intermetallic Ba2SrCa3Mg6 [C2/m] by r2SCAN -> mean atomic volume 35.6 Å3/atom
Hf2Zr2S3Se5 [P3m1], -1.5% biaxial strain in the (0001) plane by rVV10 -> mean atomic volume 24.2 Å3/atom
Mo [Im-3m], -0.5% uniaxial strain along [110] by PBEsol -> mean atomic volume 15.3 Å3/atom; vs experiment: unstrained Mo (Im-3m): volume 15.57 Å³/atom (diffraction)
LaY2AlN [P4/mmm] by r2SCAN -> mean atomic volume 23.4 Å3/atom
beryllium lead antimonide (BePbSb2) [I-42d] by vdW-DF3-opt1 -> mean atomic volume 28.6 Å3/atom
RbO3Cl [P21/m] by MACE-MPA-0 (machine-learned potential) -> mean atomic volume 21.5 Å3/atom; vs experiment: RbO3Cl (R3m): volume 17.51 Å³/atom (diffraction)
Pb6S5Se [P-3m1] by PBEsol -> mean atomic volume 26.1 Å3/atom
Sr2Zn2In2Al3Ga [C2] by r2SCAN -> mean atomic volume 22.5 Å3/atom
hcp Mg [P63/mmc] by PET-OMAD-S (machine-learned potential) -> mean atomic volume 22.4 Å3/atom; vs experiment: volume 23.24 Å³/atom (diffraction)
ZnTe [P42/mnm] by bond-order (force field) -> mean atomic volume 29.5 Å3/atom; vs experiment: ZnTe (F-43m): volume 28.22 Å³/atom (diffraction)
intermetallic ZrCu2Ga [Fm-3m] by MS-PBEl -> mean atomic volume 14.8 Å3/atom
intermetallic MnPtNi2 [C2/m] by PBEsol -> mean atomic volume 12.1 Å3/atom
cubic Cs2AgTlCl6 by SevenNet-l3i5+D3(BJ) (machine-learned potential) -> mean atomic volume 30.0 Å3/atom
CuAu-I-type platinum manganese by HSE06 -> mean atomic volume 15.2 Å3/atom; vs experiment: volume 14.66 Å³/atom (diffraction)
Ti2MoZn3 [P4/mmm] by PBEsol -> mean atomic volume 14.5 Å3/atom
cesium copper carbide (CsCuC2) [P4/mmm] by rev-vdW-DF2 -> mean atomic volume 28.3 Å3/atom